crystal  symmetry  system  method  remark  result  observed
Ba₂PdF₆  Cmce, #64  -  r²SCAN  -  root mean square displacement (RMSD) of Ba along the crystallographic a axis at 298 K 0.110 angstrom; root mean square displacement (RMSD) of Ba along the crystallographic b axis at 298 K 0.100 angstrom; 298 K rms displacement ⟨u_c²⟩^(1/2) of barium atoms 0.100 angstrom; root mean square displacement (RMSD) of Pd along the crystallographic a axis at 298 K 0.093 angstrom; root mean square displacement (RMSD) of Pd along the crystallographic b axis at 298 K 0.108 angstrom; 298 K rms displacement ⟨u_c²⟩^(1/2) of palladium atoms 0.108 angstrom  -
NASICON-type Na₄Hf₂Ge₃O₁₂  -  -  r²SCAN  -  centroid of the Na-projected phonon DOS 154 1/cm; centroid of the Hf-projected phonon DOS 163 1/cm; centroid of the Ge-projected phonon DOS 312 1/cm; centroid of the O-projected phonon DOS 436 1/cm  -
ordered Ge₀.₅Si₀.₅  P3̄m1, #164  temperature: 300 K  r²SCAN  -  phonon thermal conductivity 66 W/m-K; lattice thermal conductivity κ_pure of isotopically pure material 75 W/m-K; phonon thermal conductivity κ_ph in grains of size 100 nm 22 W/m-K; phonon thermal diffusivity 39 mm²/s; ρc_v 1.67 MJ/(m³ K); heat-capacity-weighted anharmonic phonon linewidth as a percentage of frequency 0.32  -
Au₂InGa₂  P6₃/mmc, #194  -  r²SCAN  -  ω_p (E ∥ a) 7.2 eV; plasma frequency ω_p along c 5.0 eV  -
CaAl₂Se₄  Cccm, #66  -  r²SCAN and r²SCAN+rVV10  -  high-frequency dielectric constant 5.38; vibrational part of the static dielectric constant 5.15; RI 2.32; birefringence 0.159; reflectance in the transparent region below the gap 0.158; electronic part of the polarisability (α_el) 24.7 Å³ per formula unit  -
K₆MnSe₄  P6₃mc, #186  temperature: 300 K  r²SCAN+rVV10  -  phonon thermal conductivity 0.98 W/m-K; lattice thermal conductivity κ_pure of isotopically pure material 0.99 W/m-K; phonon thermal conductivity κ_ph in grains of size 100 nm 0.79 W/m-K; phonon thermal diffusivity 0.79 mm²/s; ρc_v 1.25 MJ/(m³ K); heat-capacity-weighted anharmonic phonon linewidth as a percentage of frequency 2.5  -
RbTbSe₂  R3̄m, #166  -  r²SCAN+rVV10 and r²SCAN  -  electron Fröhlich coupling constant 1.98; binding energy of the electron polaron 48 meV; effective mass of the electron polaron 0.77 m_e; hole–LO-phonon Fröhlich coupling α_h 2.16; stabilisation energy of the hole polaron 52 meV; polaronic hole mass 1.0 m_e  -
Ca₂CuCoN₂  Pmmm, #47  temperature: 600 K  r²SCAN  -  median v_g (heat carriers, highest-κ direction) 4.4 km/s; τ_median of heat carriers along the axis of largest κ 2.5 ps  -
Sr2ScNbO6  P21/c  electrons  r²SCAN+SOC  -  S at carrier concentration 1e+18 cm⁻³ and T = 900 K -776 uV/K; S at carrier concentration 1e+19 cm⁻³ and T = 900 K -577 uV/K; S at carrier concentration 1e+20 cm⁻³ and T = 900 K -380 uV/K; S at carrier concentration 1e+21 cm⁻³ and T = 900 K -188 uV/K  -
Ge₂P₂S₆  P2₁/c, #14  temperature: 600 K  r²SCAN  -  phonon thermal conductivity 0.91 W/m-K; lattice thermal conductivity κ_pure of isotopically pure material 0.91 W/m-K; phonon thermal conductivity κ_ph in grains of size 100 nm 0.78 W/m-K; phonon thermal diffusivity 0.53 mm²/s; ρc_v 1.72 MJ/(m³ K); heat-capacity-weighted anharmonic phonon linewidth as a percentage of frequency 5.5  -
ZnMnSn₂O₆  R3, #146  -  r²SCAN+U  -  atomic volume 11.8 Å^3/atom  -
In₂GeTe₄  I4̄, #82  free holes  r²SCAN+SOC  The undoped crystal's own electrons and holes change the coefficient by 10 μV/K or more up to 10¹⁸ per cm³ at 600 K and up to 10¹⁹ at 900 K, and the second set's often at heavier doping and lower temperature too. Those values, of which some even have their sign reversed, hang on the gap, and on giving electrons and holes the same relaxation time. r2SCAN usually makes a gap too narrow. HSE06 gives these bands a gap of 0.99 eV  S at carrier concentration 1e+18 cm⁻³ and T = 900 K -22 uV/K; S at carrier concentration 1e+19 cm⁻³ and T = 900 K 342 uV/K; S at carrier concentration 1e+20 cm⁻³ and T = 900 K 329 uV/K; S at carrier concentration 1e+21 cm⁻³ and T = 900 K 134 uV/K  -
pyrochlore Y2Ti2O7  Fd-3m  -  r²SCAN  -  one-dimensional r.m.s. amplitude of vibration of yttrium atoms at 0 K 0.044 angstrom; one-dimensional r.m.s. amplitude of vibration of titanium atoms at 0 K 0.046 angstrom; one-dimensional r.m.s. amplitude of vibration of oxygen atoms at 0 K 0.056 angstrom  -
Ca₅MnO₆  C2/m, #12  -  r²SCAN+U  -  maximum phonon frequency 566 1/cm; highest zone-centre LO frequency 557 1/cm; phonon band center 290 1/cm; Debye temp. (from avg. phonon frequency) 556 K; width of the largest phonon bandgap 0 1/cm; phonon zero-point energy E_ZP 53.9 meV per atom  -
N2O4  P21/c  -  r²SCAN+rVV10  without LO-TO splitting  top zone-centre optical mode 1794 1/cm  N2O4 (Im-3): highest zone-centre phonon 1724 cm⁻¹ (Raman)
niobium triselenide  P2₁/m, #11  temperature: 600 K  r²SCAN+rVV10  metallic, and in good metals electrons carry most of the heat; by PBEsol, their part is 2.9 W/(m K) at 300 K; the lattice part leaves out scattering by electrons, so may be too high  phonon thermal conductivity 2.1 W/m-K; lattice thermal conductivity κ_pure of isotopically pure material 2.1 W/m-K; phonon thermal conductivity κ_ph in grains of size 100 nm 1.6 W/m-K; phonon thermal diffusivity 1.1 mm²/s; ρc_v 1.88 MJ/(m³ K); heat-capacity-weighted anharmonic phonon linewidth as a percentage of frequency 2.6  -